Computed values

Q: What does rVV10 give for ZnPbS₂ in No. 129 (at p = 2 GPa)?
A: The volume per atom is 24.0 Å3/atom.

Q: What does GW (G0W0 from PBE) give for wurtzite magnesium telluride ((11-20)-plane biaxial strain: +0.8%)?
A: The calculated lowest direct band-gap energy E_dir is 3.473 eV.
In experiments on unstrained MgTe (β, wurtzite, P63mc), the band gap is 3.49 eV (direct).

Q: What does PBEsol give for CaMgPt6O8 in Pm-3?
A: The DOS within ~0.4 eV of EF is 0.201 states/eV per atom.

Q: What does PBE+D3(BJ) give for germanium dioxide in No. 56 (remark: doubtful: it includes the strain energy of another functional's geometry)?
A: The formation energy from the elements is -1.52 eV per atom.
Experiment gives GeO2 (phase not stated) a formation enthalpy of -580 kJ/mol (298 K).

Task: estimate the PBEsol result for ordered Ta₀.₅Nb₀.₅O₂ in No. 47 ([010] axis strained uniaxially by -1.2%) (remark: doubtful).
Answer: E_strained − E_unstrained 2.504 meV per atom

Q: What does PET-OMAD-S (machine-learned potential) give for In₂PbP₂ in No. 63?
A: The formation energy from the elements is 0.02 eV per atom.

Q: What does r2SCAN give for ScHf₃Al₁₂ in No. 99?
A: The DOS within ~0.4 eV of EF is 0.262 states/eV per atom.

Task: estimate the PBE+D3+SOC result for CuPt-ordered GaP₀.₅As₀.₅ ([11-20] axis strained uniaxially by -1%).
Answer: calculated band-gap energy 0.69 eV
In experiments on unstrained GaP0.5As0.5 (alloy, F-43m), the band gap is 2.0 eV (300 K).